Crystal	Symmetry	System	Theory	Remark	Result	measured
Cd6B2C3O3	Pmm2, No. 25	-	MACE-MPA-0 (machine-learned potential)	-	ΔH_f 0.01 eV atom⁻¹	-
altaite (PbTe)	-	-0.5% (110) biaxial strain	DFT (PBE)	-	lowest q = 0 optical phonon frequency ν_opt (minus sign if imaginary) 25.52 cm^-1	-
InAl2P3	Imm2, No. 44	-	DFT (PBEsol)	without LO-TO splitting	highest-frequency Γ mode without LO–TO splitting 438 cm^-1	-
TaC	P3m1, No. 156	-	DFT (PBEsol)	-	density 11.61 g/cm3; average nearest-neighbour interatomic distance 1.863 Å; lattice parameter a 3.246 Å; lattice constant c 9.075 Å; mean first-shell distance at the Ta site 2.094 Å	TaC (cubic, Fm-3m): density = 14.5 g/cm³ (293 K)
Pb2Si2CGe3	Pm	on the lattice of Sn2Si2CGe3	PBE+D3	-	electronic DOS in a window of about ±0.2 eV centered on the Fermi energy 0.100 states/eV per atom	-
ZrHfSi4	C2/m	-	SevenNet-0 (machine-learned potential)	-	average volume per atom 16.6 Å3/atom	-
diamond cubic Si	Fd-3m	-	HSE06 hybrid DFT	-	calculated electronic band gap 1.28 eV	band gap = 1.12 eV (diamond structure)
GeSnO2	P21/m, No. 11	-	DFT-LDA	-	ΔH_f -1.32 eV atom⁻¹	-
V2NbCN2	Pm	-	MACE-MPA-0 (machine-learned potential)	-	lowest q = 0 optical phonon frequency ν_opt (minus sign if imaginary) 49.19 cm^-1	-
AuNiCd2Pb2	F222	-	SevenNet-l3i5 (machine-learned potential)	without LO-TO splitting	highest-frequency Γ mode without LO–TO splitting 181 cm^-1	-
TiSnS4	P3m1	-	GLLB-SC	-	effective mass of electrons 0.79 mₑ	-
YMn2Ge2C	P4/mmm, No. 123	ferromagnetic (001) sheets with alternating magnetization	DFT (PBE)	-	average volume per atom 14.0 Å3/atom	-
WMoTe4	-	2D sheet, isotropic in-plane strain of +2.4%	DFT (PBE)	-	work function φ 4.56 eV	-
Sr2TiNbO6	P4/mmm, No. 123	+1% (001) biaxial strain	WC	-	electronic DOS in a window of about ±0.2 eV centered on the Fermi energy 0.194 states/eV per atom	-
CdHgTe2	P3m1, No. 156	-	HSE06 hybrid DFT	-	calculated electronic band gap 0.40 eV	-
antifluorite Na2S	Fm-3m	-0.8% biaxial strain in the (001) plane	r2SCAN meta-GGA	-	average volume per atom 22.5 Å3/atom	unstrained Na2S (Fm-3m): volume = 23.39 Å³/atom (diffraction)
In4GaAlN6	P3m1	-	PET-MAD-S 1.6 (machine-learned potential)	-	arithmetic mean of the Voigt and Reuss shear moduli 67.55 GPa; E_Hill 176.8 GPa; second-order elastic constant C11 245.4 GPa; second-order elastic constant C12 110.8 GPa; second-order elastic constant C13 95.77 GPa; second-order elastic constant C33 296.6 GPa	-
Ni2SSe	P-6m2	at 3 GPa	PBE+SOC	-	electronic DOS in a window of about ±0.2 eV centered on the Fermi energy 0.608 states/eV per atom; mean Fermi speed 3.804 10⁵ m/s	-
ZrTaNb2N4	P-6m2, No. 187	-	PET-MAD-S 1.6 (machine-learned potential)	without LO-TO splitting	highest-frequency Γ mode without LO–TO splitting 682 cm^-1	-
Ni2Pd2Si3Ge	Pm, No. 6	with the lattice vectors of Pt2Pd2Si3Ge	DFT (PBE)	-	electronic DOS in a window of about ±0.2 eV centered on the Fermi energy 0.347 states/eV per atom	-
BaSc2Si2O8	P-3	-	DFT (PBEsol)	-	effective mass of electrons 0.54 mₑ	-
PbSnSTe	P4/mmm, No. 123	-	revTPSS	-	average volume per atom 29.6 Å3/atom	-
NbRu	P4/mmm, No. 123	uniaxial strain ∥ [110]: +2.4%	DFT (PBE)	-	electronic DOS in a window of about ±0.2 eV centered on the Fermi energy 1.209 states/eV per atom; mean Fermi speed 4.395 10⁵ m/s; stress along the uniaxial loading direction (positive for tension) 3.571 GPa	-
cubic SbNa3	Fm-3m	-	r2SCAN meta-GGA	-	density 3.062 g/cm3; average nearest-neighbour interatomic distance 3.227 Å; lattice parameter a 7.451 Å; ⟨d⟩ from the Na site to its 8 NNs 3.227 Å	SbNa3 (P63/mmc): density = 2.69 g/cm³ (X-ray density)
Cr4S3Se3	R3, No. 146	+1.6% uniaxial deformation along [0001], cell otherwise fixed	r2SCAN meta-GGA	doubtful	effective mass of electrons 0.36 mₑ	-
Sr5Co2MoO10	I4/mmm	-	PBE+U	-	lattice parameter a 5.279 Å; lattice constant c 18.42 Å	-
YPb3	Pm-3m, No. 221	-	DFT (PBEsol)	-	electronic DOS in a window of about ±0.2 eV centered on the Fermi energy 0.589 states/eV per atom; mean Fermi speed 6.485 10⁵ m/s; arithmetic mean of the Voigt and Reuss shear moduli 12.27 GPa; E_Hill 34.32 GPa; second-order elastic constant C11 62.76 GPa; second-order elastic constant C12 53.51 GPa	-
Cu	Fm-3m, No. 225	-	DFT (PBEsol)	-	second-order elastic constant C44 91.33 GPa; Poisson's ratio ν_H in the Hill approximation 0.342; speed of sound (longitudinal, polycrystalline) 5.129 km s⁻¹; transverse acoustic velocity v_T in polycrystalline form 2.516 km s⁻¹; θ_D from elastic constants 373.2 K	C44 = 75.4 GPa (single crystal, 298 K, adiabatic), Poisson's ratio = 0.34 (fcc, 293 K), longitudinal speed of sound = 4700 m/s (mean value), transverse speed of sound = 2.27 km/s (298 K), Debye temperature = 343 K (fcc)
WMoN2	P-3m1, No. 164	+0.5% (0001) biaxial strain	DFT (PBEsol)	-	out-of-plane strain ε_⊥ for the (0001) orientation -0.324 %	-
VSiCSn	P3m1	-	PET-OMat-S (machine-learned potential)	-	average volume per atom 17.8 Å3/atom	-
PbSrTiSnO6	P4/mmm, No. 123	-	SevenNet-0 (machine-learned potential)	-	lowest q = 0 optical phonon frequency ν_opt (minus sign if imaginary) -218.8 cm^-1	-
Ag2NiSn	F-43m, No. 216	-	DFT (PBEsol)	-	lattice parameter a 6.357 Å; density 10.17 g/cm3; average nearest-neighbour interatomic distance 2.753 Å; shortest bond length from Sn to its first coordination sphere 2.753 Å; d_max from Sn to its first coordination shell 2.753 Å	-